- CuCrO4 (space group P-1): r2SCAN+U volume 12.5 Å³/atom
- Ti5TaOs4 (space group R-3m): r²SCAN volume 15.1 Å³/atom
- C5NbTa2Ti2 (space group C2/m, No. 12): r²SCAN volume 10.8 Å³/atom
- stannite Cu2HgSiTe4 (space group I-42m): r2SCAN+rVV10 volume 27.5 Å³/atom
- Ni9O10Zn (space group P-1, No. 2): r2SCAN+U volume 9.2 Å³/atom
- half-Heusler LiMgSb: r2SCAN+rVV10 volume 24.1 Å³/atom
- CdPo (space group F-43m, No. 216): r2SCAN+rVV10 volume 37.7 Å³/atom; vs observed: volume 37.01 Å³/atom (diffraction)
- InPSeZn (space group R3m, No. 160): r2SCAN+rVV10 volume 24.1 Å³/atom
- GeNiY2 (space group P21/m, No. 11): r²SCAN volume 21.7 Å³/atom
- CaO6RhSr3 (space group R-3c, No. 167): r²SCAN volume 14.2 Å³/atom
- Cr2Ge5Ti4 (space group Ibam, No. 72): r²SCAN volume 15.1 Å³/atom
- BiIrZr (space group F-43m, No. 216): r2SCAN+rVV10 volume 22.1 Å³/atom
- InSiSe3 (space group P-31m): r²SCAN volume 26.2 Å³/atom
- IrN3Sr3 (space group P63/m, No. 176): r²SCAN volume 19.4 Å³/atom
- layered perovskite La2Na2O10Ti3: r²SCAN volume 12.4 Å³/atom; vs observed: volume 12.36 Å³/atom (diffraction)
- Ga2SeSi (space group I-42d, No. 122): r²SCAN volume 23.1 Å³/atom
- Cs2S3Si (space group C2/m, No. 12): r²SCAN volume 33.8 Å³/atom
- B4TiY (space group P6/mmm, No. 191): r²SCAN volume 10.2 Å³/atom
- GeMgNa2Te4 (space group I-4, No. 82): r²SCAN volume 35.2 Å³/atom
- AsS3Sc4 (space group I4/mmm, No. 139): r²SCAN volume 18.5 Å³/atom
- CdMg4Se5 (space group R3m, No. 160): HSE06 volume 26.9 Å³/atom
- AgAlSnTe4 (space group I-4): r2SCAN+rVV10 volume 33.0 Å³/atom
- LiMgAlH6 (space group R3): r²SCAN volume 9.3 Å³/atom
- CoGa2Sm3 (space group Pnma, No. 62): r²SCAN volume 23.9 Å³/atom
- InMg2O6Sb (space group R3, No. 146): r²SCAN volume 11.2 Å³/atom
- Hg5SeTe4 (space group R3m, No. 160): HSE06+D3 volume 32.4 Å³/atom
- MgCd2O3 (space group Imm2): r2SCAN+rVV10 volume 14.5 Å³/atom
- Sr2OF2 (space group P-3m1): r²SCAN volume 16.6 Å³/atom
- K2Sn2O3 (space group I213): r²SCAN volume 20.9 Å³/atom; vs observed: K2Sn2O3 (R-3m): volume 21.28 Å³/atom (diffraction)
- FeMn2O6Sb (space group Pc, No. 7): r²SCAN volume 10.8 Å³/atom
- Ba2O9V3 (space group P21, No. 4): r2SCAN+U volume 14.9 Å³/atom; vs observed: volume 14.70 Å³/atom (diffraction)
- CoFe5Ga2 (space group P-4m2, No. 115): r²SCAN volume 12.0 Å³/atom